DFT results

Q: What does EAM (force field) give for CoFe2Ni4Pd [C2/m] (-0.75% axial strain in the [010] direction)?
A: The volume per atom is 11.7 Å³ per atom.

Q: What does MACE-MPA-0+D3(BJ) (machine-learned potential) give for O9Sb2Si3 [P6_3/m]?
A: The volume per atom is 13.8 Å³ per atom.

Q: What does GGA-PBEsol give for Al6GaInN8 [C2/m]?
A: The volume per atom is 9.1 Å³ per atom.

Task: estimate the GGA-PBE result for CoCu6Pt [P-6m2] (+0.75% isotropic strain within the (0001) plane).
Answer: volume per atom 12.6 Å³ per atom

Q: What does GGA-PBEsol give for GaInS6Sc2 [Cm] (-1% isotropic strain within the (001) plane)?
A: The volume per atom is 20.8 Å³ per atom.

Task: estimate the SevenNet-l3i5 (machine-learned potential) result for Al5CuNi [Cm].
Answer: volume per atom 14.5 Å³ per atom

Task: estimate the rev-vdW-DF2 result for IMoP [P-6m2].
Answer: volume per atom 20.7 Å³ per atom

Task: estimate the r²SCAN result for GaInAsSb [P3m1] (+0.75% biaxial strain in the (0001) plane).
Answer: volume per atom 29.1 Å³ per atom

Task: estimate the PET-OMat-S (machine-learned potential) result for copper indium diselenide [R3m].
Answer: volume per atom 25.3 Å³ per atom
When CuInSe2 (I-42d) is measured, the volume is 24.30 Å³/atom (293 K, diffraction).

Q: What does GGA-PBEsol give for ordered Sn0.1Ge0.6Si0.3 [Cm] (+1.2% axial strain in the [100] direction)?
A: The volume per atom is 23.1 Å³ per atom.

Q: What does GGA-PBEsol give for Al6IrPt3 [P3m1]?
A: The volume per atom is 15.8 Å³ per atom.

Q: What does PBE+D4 give for AgInO [Cmme] (under an applied pressure of 15 GPa)?
A: The volume per atom is 15.4 Å³ per atom.

Task: estimate the rev-vdW-DF2 result for NbN [Fm-3m].
Answer: volume per atom 10.7 Å³ per atom
Experiment gives it a volume of 10.50 Å³/atom (diffraction).

Task: estimate the GGA-PBE result for BaCaO6Ti2 [P4mm] (-1.5% isotropic strain within the (001) plane).
Answer: volume per atom 13.3 Å³ per atom

Q: What does PET-MAD-S 1.6 (machine-learned potential) give for Si4TaTi2V [Pmm2] (under an applied pressure of 12 GPa)?
A: The volume per atom is 13.3 Å³ per atom.

Q: What does GGA-PBE give for NaNbO3 [Amm2] (-3% uniaxial strain along [010])?
A: The volume per atom is 12.6 Å³ per atom.
Experimentally, unstrained NaNbO3 (Pbcm) has a volume of 11.92 Å³/atom (diffraction).

Q: What does GGA-PBEsol give for InN4Sc2Y [I-4m2]?
A: The volume per atom is 12.3 Å³ per atom.

Task: estimate the GGA-PBEsol result for CdHgS2 [P3m1] (+2% uniaxial strain along [11-20]).
Answer: volume per atom 25.3 Å³ per atom

Task: estimate the PET-OMat-S (machine-learned potential) result for Ag6Cl2STe [C2].
Answer: volume per atom 24.7 Å³ per atom

Q: What does PET-MAD-S 1.6 (machine-learned potential) give for ordered Ga0.5Al0.5Sb [R3m] (+1.5% isotropic strain within the (0001) plane)?
A: The volume per atom is 29.9 Å³ per atom.

Task: estimate the MACE-MPA-0 (machine-learned potential) result for MoN2Ru [P4/mmm].
Answer: volume per atom 10.0 Å³ per atom

Task: estimate the rev-vdW-DF2 result for C4GeSi3Sn2 [P3m1] (-0.75% isotropic strain within the (0001) plane).
Answer: volume per atom 14.4 Å³ per atom

Q: What does SevenNet-0 (machine-learned potential) give for C2CaGaSc [P-4m2]?
A: The volume per atom is 16.3 Å³ per atom.

Task: estimate the MEAM (force field) result for Co7Fe2Ni [P3m1] (+3% isotropic strain within the (0001) plane).
Answer: volume per atom 11.6 Å³ per atom